DFT results

Within DFT (PBEsol), Mn2S3 (manganese(III) sulfide) (R-3c) (biaxially strained by -1.5% in the (0001) plane) is found to have a cell volume per atom of 14.3 A^3/atom.
Zr2S (P6_3/mmc) (under 7.5 GPa) was studied in hybrid DFT (HSE06), where its cell volume per atom equals 19.1 A^3/atom.
Sb2O5 (antimony pentoxide) (C2/c) was studied in TM, where its cell volume per atom equals 11.5 A^3/atom. In the lab, it shows a volume of 11.37 Å³/atom (diffraction).
B20 RuGe (P213) was studied in DFT (LDA), where its cell volume per atom equals 13.9 A^3/atom.
Within rVV10, C10H8Br2Cl2N2Pt (P-1) (under 1 GPa) is found to have a cell volume per atom of 12.2 A^3/atom. Experimentally, C10H8Br2Cl2N2Pt (P-1) at ambient pressure has a volume of 13.07 Å³/atom (150 K, diffraction).
Within DFT (PBEsol), cubic perovskite strontium ferrate(IV) (Pm-3m) (biaxially strained by +1% in the (111) plane) is found to have a cell volume per atom of 11.1 A^3/atom.
TlNiAlF6 (P312) (biaxially strained by +2.4% in the (0001) plane) was studied in DFT (PBEsol), where its cell volume per atom equals 15.6 A^3/atom.
Within r²SCAN+rVV10, MgSn5O6 (P4mm) (under 3 GPa) is found to have a cell volume per atom of 15.9 A^3/atom.
Sn2HfSe5S (Cm) was studied in rev-vdW-DF2, where its cell volume per atom equals 25.6 A^3/atom.
Within optPBE-vdW, CoPt2Pd2 (I4/mmm) is found to have a cell volume per atom of 14.8 A^3/atom.
Within PET-OMat-S (machine-learned potential), MgTe (magnesium telluride) (P4_2/mnm) is found to have a cell volume per atom of 36.1 A^3/atom. As measured, MgTe (P63mc) has a volume of 33.00 Å³/atom (diffraction).
Si2CN4 (Aea2) was studied in GFN1-xTB (tight binding), where its cell volume per atom equals 14.3 A^3/atom.